DFT results

With WC, we obtain for InAl<sub>4</sub>P<sub>2</sub>Sb<sub>3</sub> (Imm2) (+1.5% uniaxial strain parallel to [001]) a hole mass (harmonic mean over directions) of 0.191 m_e.
Calculations on Ga<sub>2</sub>Cr<sub>2</sub>Se<sub>5</sub> (P-3m1) with r2SCAN+rVV10 yield a magnetic moment of 0.88 μB per atom.
Calculations on ordered TaTe<sub>1.75</sub>S<sub>0.25</sub> (Pm) (biaxially strained by +3% in the (001) plane) with rev-vdW-DF2 yield a volume of 26.6 Å³ per atom.
With PBEsol+SOC, we obtain for Al<sub>2</sub>MnTa (P4/mmm) a density of states within about 0.2 eV of the Fermi level of 0.528 states/eV per atom, a largest spin moment on one atom of 2.062 μB and a largest orbital moment on one atom, in size of 0.043 μB.
Calculations on Pb<sub>4</sub>SSe<sub>2</sub>Te (Imma) (ordered, space group Imma, 46% unlike pairs) with GFN1-xTB (tight binding) yield a volume of 26.3 Å³ per atom.
With HSE06+D3, we obtain for BiSeBr (P6<sub>3</sub>mc) an elastic constant C33 of 12.86 GPa, an elastic constant C44 of 4.78 GPa and a Poisson's ratio (Hill average) of 0.249.
Calculations on InCu<sub>4</sub>Mg<sub>3</sub> (I4/mmm) with GGA-PBEsol yield a lowest optical phonon at the zone centre (negative if imaginary) of 63.99 cm⁻¹.
Calculations on CuSrO<sub>2</sub> (Cmmm) with vdW-DF-cx (remark: doubtful: it includes the strain energy of another functional's geometry) yield a formation energy of -1.78 eV per atom.
With DFT-LDA, we obtain for MnGeN2 (P63/mmc) a calculated band gap of 0.00 eV. Experiment gives MnGeN2 (Pna21) a band gap of 2.5 eV (powder, diffuse reflectance).
With r2SCAN+D3(BJ), we obtain for C<sub>12</sub>H<sub>24</sub>P<sub>2</sub>Te<sub>2</sub> (P-1) (remark: doubtful: the cells may differ in a second way, such as a distortion that only some of them made, so their differences needn't come from the stated change) a density of 2.016 g/cm³.
With GGA-PBEsol, we obtain for ZnCu<sub>2</sub>Ag<sub>2</sub> (R-3m) a lowest optical phonon at the zone centre (negative if imaginary) of 50.25 cm⁻¹.
With vdW-DF2, we obtain for NbCu7 (Fm-3m) (remark: doubtful: it includes the strain energy of another functional's geometry) a formation energy of 0.29 eV per atom.
Calculations on SnRb<sub>2</sub>BrI<sub>3</sub> (I4mm) with PET-OMat-S (machine-learned potential) yield a lowest optical phonon at the zone centre (negative if imaginary) of -28.14 cm⁻¹.
Calculations on PbInSb (R3m) with LAK yield a density of states within about 0.2 eV of the Fermi level of 0.351 states/eV per atom.
Calculations on Ru<sub>3</sub>Si<sub>4</sub> (C2/m) with r²SCAN yield a volume of 14.6 Å³ per atom.
Calculations on TiBi2AlO6 (R3) with MACE-MPA-0 (machine-learned potential) yield a volume of 12.1 Å³ per atom.
With GGA-PBEsol, we obtain for RhCu3 (I4/mmm) a density of states within about 0.2 eV of the Fermi level of 0.702 states/eV per atom and a mean Fermi velocity of 2.208 10⁵ m/s.
Calculations on Pd<sub>2</sub>BaAs<sub>2</sub> (C2/m) (at 3 GPa) with PET-OMat-S (machine-learned potential) yield a volume of 20.9 Å³ per atom.
Calculations on TlMoOF<sub>2</sub> (P4/mmm) with GGA-PBEsol (remark: doubtful) yield a largest spin moment on one atom of 0.163 μB.
Calculations on Al<sub>3</sub>PtFe<sub>2</sub> (P4/mmm) (uniaxial ε_[100] = +2%, ε<sub>⊥</sub> = 0) with r2SCAN+rVV10 yield a magnetic moment of 0.59 μB per atom.
Calculations on C10F8 (P21/c) (at 1 GPa) with GLLB-SC yield a calculated smallest direct gap of 4.410 eV.
Calculations on SnCa<sub>3</sub>F<sub>2</sub> (Cmcm) with HSE (remark: doubtful) yield an electron effective mass of 0.50 electron masses.
With HSE, we obtain for Zn<sub>2</sub>YSbO<sub>6</sub> (R3) a calculated band gap of 4.15 eV.
With HSE, we obtain for Zr<sub>3</sub>SiAs (Cmcm) a calculated band gap of 0.00 eV.
With MACE-MPA-0 (machine-learned potential), we obtain for Ag<sub>2</sub>Se<sub>3</sub> (Fdd2) a volume of 26.3 Å³ per atom.
With PET-MAD-S 1.6 (machine-learned potential), we obtain for SnCd4Se4Te (R3m) (+1.6% biaxial strain in the (0001) plane) a volume of 25.1 Å³ per atom.
With TASK, we obtain for gamma-SeO<sub>2</sub> (Pmc2<sub>1</sub>) (under biaxial strain of -3% in the (001) plane, other dimensions fixed) a calculated smallest direct gap of 4.754 eV.
Calculations on Tl<sub>3</sub>Pu (Pm-3m) with TM yield a density of states within about 0.4 eV of the Fermi level of 1.800 states/eV per atom and a largest spin moment on one atom of 5.499 μB.
With GGA-PBEsol, we obtain for ScSbIn<sub>2</sub>O<sub>6</sub> (R3) a volume of 13.0 Å³ per atom.
Calculations on RhMnSrAs<sub>2</sub> (F222) with MS-B86bl (remark: doubtful: it includes the strain energy of another functional's geometry) yield a formation energy of -0.72 eV per atom.
Calculations on Sn<sub>3</sub>Te<sub>4</sub> (C2/m) with MACE-MPA-0 (machine-learned potential) (remark: doubtful) yield a bulk modulus of 27 GPa.
Calculations on L12-ordered Pt<sub>3</sub>Co (biaxially strained by -1% in the (110) plane) with AM05 yield a magnetic moment of 0.70 μB per atom. Experimentally, unstrained Co0.25Pt0.75 (Pm-3m) has a saturation moment per atom of 0.61 μB.